Computed values

At the MEAM (force field) level, Co3Pt in I4/mmm (-3% uniaxial strain along [001]) shows a V/N of 12.4 Å3/atom.
At the evGW0@r2SCAN level, Hf2Te3SeCl4 in Cm shows a computed band-gap energy of 1.47 eV.
At the SevenNet-0 (machine-learned potential) level, Sr2SiS4 in Ama2 shows a V/N of 25.8 Å3/atom.
According to GGA-PBEsol, Cr2Rh2CoNi in Pm has a formation energy from the elements of -0.05 eV atom⁻¹.
At the EAM (force field) level, Co5Pd3 in R3m shows a lowest optical-branch frequency at the BZ center (negative for an imaginary mode) of 44.14 cm-1.
At the WC level, MoGaO2 in R-3m shows an electronic density of states near the Fermi level (within about 0.2 eV) of 0.371 states/eV per atom and a mean Fermi speed of 6.049 10⁵ m/s.
According to HISS, HfAu4Cd in C2/m has a V/N of 18.5 Å3/atom.
According to r²SCAN, Al3S4 in C2/m (on the lattice of Sc3S4) has a computed band-gap energy of 0.00 eV.
At the r2SCAN+D3(BJ) level, zirconium ditelluride in P63mc shows a theoretical density of 6.090 g/cm³, a nearest-neighbor distance averaged over all atoms of 2.902 Å, a unit-cell edge length a of 3.984 Å, a c-axis length of 13.74 Å and a mean bond length between the Te site and its 3 nearest neighbours of 2.903 Å. As measured, ZrTe2 (P-3m1) has a density of 6.38 g/cm³.
At the r²SCAN level, UFe4Si4 in I4/m (remark: not the ground state) shows an electronic density of states near the Fermi level (within about 0.2 eV) of 0.461 states/eV per atom, a spin polarisation of the electronic states near the Fermi level of -0.65 % and a largest on-site spin moment of 2.085 μ_B.
At the WC level, MoTlO4 in Cmmm shows an electronic density of states near the Fermi level (within about 0.2 eV) of 0.164 states/eV per atom, a spin polarisation of the electronic states near the Fermi level of 43.27 % and a largest on-site spin moment of 0.541 μ_B.
At the r2SCAN+D3(BJ)-ATM+SOC level, NbPd2 in Immm shows an electronic density of states near the Fermi level (within about 0.2 eV) of 0.595 states/eV per atom and a mean Fermi speed of 5.629 10⁵ m/s.
According to HSE, KTmO2 in R-3m has a total magnetic moment per atom of 0.50 μ_B/atom.
At the r²SCAN level, Ag3Sn in Fm-3m shows a computed band-gap energy of 0.00 eV. When Ag3Sn (Pmmn) is measured, the band gap is 0 eV (a metal, no gap).
According to BEEF-vdW, BaIr2Tl5 in Immm has an electronic density of states near the Fermi level (within about 0.2 eV) of 0.503 states/eV per atom.
According to PET-OMAD-S (machine-learned potential), W5Sb4 in I4/m has an elastic stiffness c11 of 114.6 GPa, an elastic stiffness c12 of 119.5 GPa, an elastic stiffness c13 of 44.10 GPa, an elastic stiffness c33 of 152.9 GPa and an elastic stiffness c44 of 32.31 GPa.
According to r²SCAN, La2CoFeSi4 in Amm2 has a formation energy from the elements of -0.64 eV atom⁻¹.
According to LDA, a freestanding sheet of Ge2Bi2Te5 has an electron affinity of 4.42 eV.
According to vdW-DF3-opt2, Mg2CuAlTe4 in I-42m has a V/N of 30.5 Å3/atom.
At the PBEsol+SOC level, chromium diboride in Cmmm (udud magnetic order) shows a total magnetic moment per atom of 0.00 μ_B/atom.
According to r2SCAN+rVV10, rocksalt germanium selenide (at 2 GPa) has a bulk modulus of 73 GPa. In experiments on GeSe (Pnma) at ambient pressure, the bulk modulus is 37.9 GPa.
At the vdW-DF-C09 level, Pb3SnS2Se2 in Pmm2 (under uniaxial strain of +1.5% in the [100] direction) (remark: doubtful: the gap is so narrow that the bands may be crossed or inverted) shows a computed band-gap energy of 0.07 eV.
At the r²SCAN level, a freestanding sheet of ZrSnS2Se2 (remark: doubtful) shows an E_vac − E_VBM of 6.44 eV.
According to LC-ωPBE, GdCdAsO in P4/nmm has a largest on-site spin moment of 6.812 μ_B.
At the GGA-PBEsol level, Mn2Cu9Sb in P4/mmm (at 3 GPa) shows a total magnetic moment per atom of 0.68 μ_B/atom.
According to MGGAC, Be2Pb5S5Se2 in Cm has a computed direct band gap of 1.550 eV.
At the HSE level, SrVO2H in P4/mmm shows a unit-cell edge length a of 3.935 Å, a c-axis length of 3.666 Å, a theoretical density of 5.018 g/cm³ and a nearest-neighbor distance averaged over all atoms of 2.058 Å. When it is measured, a = 3.929, c = 3.657 Å.
According to r²SCAN, Ti2WPt3 in P3m1 (at 3 GPa) (remark: doubtful) has a V/N of 15.5 Å3/atom.
According to SevenNet-l3i5 (machine-learned potential), Ba3Mg2Cu2As4 in P-3m1 has a V/N of 26.5 Å3/atom.
At the r²SCAN level, KMoOsO6 in P312 shows a V/N of 15.4 Å3/atom.
According to HSE12+SOC, CsMg2I5 in C2 has a CBM effective mass of 0.33 m_0.
At the PBEsol+DMFT level, Sc2NiGa2 in Amm2 shows a long-time d-shell moment in the paramagnet (maximum over sites) of 0.041 μ_B, a maximum instantaneous local moment of a d shell of 1.014 μ_B and a quasiparticle mass renormalisation of 1.059.